DFT results

orthorhombic Co2Si
functional: r2SCAN meta-GGA
a: 4.853 Å
lattice constant b: 3.705 Å
lattice constant c: 6.966 Å
observed: a = 4.918, b = 3.738, c = 7.109 Å (diffraction, on the paper's own axes)

LiYbW2O8 (lithium ytterbium tungsten oxide) in P2/c
functional: HSE06+D3
a: 4.924 Å
lattice constant b: 5.808 Å
lattice constant c: 10.753 Å
angle between the a and c axes: 114.58 °

YbAgGe (ytterbium silver germanide) in P-62m
functional: optB86b-vdW
a: 7.075 Å
lattice constant c: 4.241 Å
observed: a = 7.05, c = 4.14 Å (hexagonal ZrNiAl-type, 300 K, diffraction)

Zr5Sn3 in P63/mcm
functional: GGA-PBEsol
a: 8.438 Å
lattice constant c: 5.731 Å
observed: a = 8.46, c = 5.78 Å (D8_8 type, single crystal, X-ray diffraction)

NaCl-type SrSe
functional: r2SCAN+rVV10
a: 6.242 Å
observed: a = 6.246 Å (rock salt)

Cs2AgBiBr6 (cesium silver bismuth bromide) in Fm-3m
functional: GGA-PBE
a: 11.475 Å
observed: a = 11.278 Å (cubic double perovskite, 300 K, neutron powder diffraction)

3C-SiC in F-43m
functional: AM05
a: 4.356 Å
observed: a = 4.36 Å (3C, 300 K)

Ag2GeS3 in Cmc21
functional: r2SCANh
a: 11.848 Å
lattice constant b: 7.055 Å
lattice constant c: 6.421 Å
observed: a = 11.788, b = 7.075, c = 6.343 Å (300 K, synchrotron powder XRD, on the paper's own axes)